First-principles data

[DFT-PBE] Ag2InAu in P4/mmm: mean atomic volume = 19 Å³/atom
[HSE06@PBE] calcium cyanamide in R-3m: computed smallest direct gap = 5.646 eV
[DFT-PBEsol] LiAg in P4/mmm, 1/1 SL: density = 6.371 g/cc, mean nearest-neighbour distance = 2.690 Å, lattice parameter a = 3.052 Å, c lattice constant = 3.213 Å, mean Li–neighbor distance (12 nearest neighbors) = 2.811 Å, mean Ag–neighbor distance (12 nearest neighbors) = 2.811 Å [measured: LiAg (CsCl type, Pm-3m): density = 5.99 g/cm³]
[DFT (LDA)] NbFeAs in F-43m: me* = 0.28 m₀
[DFT-PBEsol] Ni3InN in Pm-3m, on the lattice of Ni3CdN: net spin moment = 0.0 μ_B/atom
[DFT-PBEsol] B2 ScAg in Pm-3m, at 2.5 GPa: mean atomic volume = 19 Å³/atom [measured: ScAg (Pm-3m) at ambient pressure: volume = 19.86 Å³/atom (diffraction)]
[DFT-PBEsol] Li4ZnCd3As4 in P-43m: mean atomic volume = 19 Å³/atom
[DFT-PBEsol] beta-lithium nitride: K0 = 69 GPa
[DFT-PBEsol] scandium monoselenide in Fm-3m, lattice parameters set to LaSe values: density of states within about 0.2 eV of the Fermi energy = 1.058 states/eV per atom, mean Fermi speed = 4.127 10⁵ m/s, isotropically averaged Drude plasma energy = 4.401 eV, orientationally averaged ρλ figure of merit = 11.67 10⁻¹⁶ Ω m²
[PET-OMAD-S (machine-learned potential)] Mg2ZnTe3 in I-4m2: formation energy = -0.7 eV atom⁻¹
[DFT-PBEsol] Ca2Bi in I4/mmm: arithmetic mean of the Voigt and Reuss shear moduli = 23.81 GPa, Hill-averaged Young's modulus = 57.81 GPa, elastic constant C11 = 59.16 GPa, elastic constant C12 = 16.98 GPa, elastic constant C13 = 16.99 GPa, elastic constant C33 = 87.25 GPa
[DFT-PBEsol] BeZnS2 in P-4m2: mean atomic volume = 17 Å³/atom
[DFT-r2SCAN] rubidium azide in P4/mmm: lattice parameter a = 3.739 Å, c lattice constant = 5.572 Å, density = 2.717 g/cc, mean nearest-neighbour distance = 1.660 Å, shortest Rb–neighbor distance in the first coordination shell = 3.093 Å, longest Rb bond length in the first coordination shell = 3.093 Å [measured: RbN3 (I4/mcm): density = 2.79 g/cm³]
[MACE-MPA-0 (machine-learned potential)] Rh2CuAl in Pmm2: mean atomic volume = 14 Å³/atom
[DFT-PBEsol] Ti2NbCN2 in I4mm, lattice parameters set to Ti2VCN2 values: density of states within about 0.2 eV of the Fermi energy = 0.290 states/eV per atom, isotropically averaged Drude plasma energy = 7.368 eV, free-carrier plasma energy in the ab plane = 8.357 eV, unscreened plasma frequency along c = 4.817 eV, orientationally averaged ρλ figure of merit = 7.426 10⁻¹⁶ Ω m², product of resistivity and electron mean free path in the ab plane = 5.970 10⁻¹⁶ Ω m²
[PET-MAD-S 1.6 (machine-learned potential)] rock-salt calcia in Fm-3m, pressurized to 10 GPa: mean atomic volume = 13 Å³/atom [measured: CaO (Fm-3m) at ambient pressure: volume = 13.95 Å³/atom (298 K, diffraction)]
[DFT-PBEsol] AgMo3 in Pm-3m, lattice parameters set to AgAl3 values: density of states within about 0.2 eV of the Fermi energy = 0.656 states/eV per atom, mean Fermi speed = 5.881 10⁵ m/s
[PBE+D3] ordered Mg0.5Zn0.5O in R3m, [11-20] axis strained uniaxially by +2.25%: ΔE vs. the undeformed cell = 1.956 meV/atom, uniaxial normal stress (compression negative) = 2.203 GPa
[DFT (LDA)] CdHgZnTe3 in P3m1: formation energy = -0.3 eV atom⁻¹
[DFT-PBEsol] Ag2ZnGe in F-43m: minimum optical phonon frequency ω_min at the Γ point (imaginary modes negative) = 75.43 cm⁻¹
[DFT (LDA)] cristobalite-type boron arsenate, pressurized to 2.5 GPa (remark: doubtful): hole effective mass (harmonic mean over directions) = 2.257 m₀
[DFT-PBE] rock-salt HfC in Fm-3m: mean atomic volume = 13 Å³/atom
[PBE+D3] rock-salt CaSe in Fm-3m: mean atomic volume = 26 Å³/atom
[DFT-PBEsol] WTiC in Cmmm (remark: without LO-TO splitting): maximum zone-center phonon frequency (no LO-TO splitting) = 816 cm⁻¹